Simulation summary

## Cs2CaMn2Te4 (C2/m, no. 12), +1.6% (010) biaxial strain
r2SCAN meta-GGA results
largest single-site spin moment (m_max): 4.319 μB
strain energy Es: 2.197 meV per atom
mean in-plane stress σ∥ (positive = tensile): 0.619 GPa

## zirconium monotelluride (ZrTe) (P-6m2, no. 187)
GGA-PBEsol results
D(E) averaged from about 0.2 eV below to about 0.2 eV above EF: 0.162 states/eV per atom
mean magnitude of the group velocity on the Fermi surface: 2.983 10⁵ m/s

## Ru3PtNiAl5 (P4mm, no. 99), strained +3% in shear between [001] and [100]
HSEsol+SOC results
D(E) averaged from about 0.2 eV below to about 0.2 eV above EF: 0.231 states/eV per atom

## PtPd2Al (Fmmm), -2% uniaxial strain along [100]
r2SCAN meta-GGA results
longest center-to-vertex distance in the Pd coordination polyhedron: 3.135 Å
⟨ε⊥⟩: 0.915 %

## molybdenum (Mo) (P63/mmc, no. 194)
GGA-PBEsol results
cell volume per atom: 16 Å³ per atom
experiment: Mo (Im-3m): volume 15.59 Å³/atom (diffraction)

## HfZrTiRuN4 (P2/m, no. 10), +1.5% (001) biaxial strain
r2SCAN meta-GGA results
D(E) averaged from about 0.2 eV below to about 0.2 eV above EF: 0.700 states/eV per atom
strain energy Es: 5.883 meV per atom
mean in-plane stress σ∥ (positive = tensile): 5.935 GPa

## Sr4Ti3O10 (I4/mmm), at 3 GPa
rMS-RPBEl results
calculated band gap: 2.2 eV
experiment: Sr4Ti3O10 (I4/mmm): band gap 3.39 eV (film, 49.3 nm, in the basal plane, ellipsometry and reflectivity)

## Ca3LaNP2 (Immm)
HSE06 hybrid DFT results
calculated min. direct gap: 1.527 eV

## MgPd5Al4 (P4/mmm, no. 123), -2% (100) biaxial strain
r2SCAN meta-GGA results
length of lattice vector c: 15.26 Å
density: 7.683 g/cm3
average nearest-neighbor distance: 2.625 Å
smallest first-neighbour distance of magnesium: 2.765 Å
longest center-to-vertex distance in the Mg coordination polyhedron: 3.141 Å
(100) out-of-plane strain: 2.706 %

## Sb2S2Se (Pnnm, no. 58)
GGA-PBEsol results
density: 4.879 g/cm3
average nearest-neighbor distance: 2.724 Å
a: 5.421 Å
unit-cell edge length b: 12.29 Å
length of lattice vector c: 3.951 Å
Sb-site bond length averaged over the 6 nearest neighbours: 2.757 Å

## CrAs2Se6 (R3, no. 146)
rev-vdW-DF2 results
net spin moment: 0.2 μB per atom

## TiSnPtS6 (P3m1, no. 156)
r2SCAN+rVV10 results
electron band mass: 0.94 m0

## BeSb2 (P21/c), at 5 GPa
HSE06 hybrid DFT results
remark: doubtful
electron band mass: 0.35 m0

## Mg2BiSbN4 (Pmn21)
HSE06 hybrid DFT results
density: 6.053 g/cm3
average nearest-neighbor distance: 2.047 Å
a: 7.624 Å
unit-cell edge length b: 5.793 Å
length of lattice vector c: 5.408 Å
Bi-site bond length averaged over the 4 nearest neighbours: 2.346 Å

## MnFe8Pt2Pd (Amm2, no. 38), strained +2.25% in shear between [001] and [010]
r2SCAN meta-GGA results
remark: not the ground state
spin polarization ratio near the Fermi energy: -58.32 %
largest single-site spin moment (m_max): 3.860 μB
strain energy Es: -8.254 meV per atom
shear stress: 0.453 GPa

## SnGe2SiO8 (Cmmm, no. 65), uniaxial [010] strain of -0.8%
GGA-PBEsol results
cell volume per atom: 10 Å³ per atom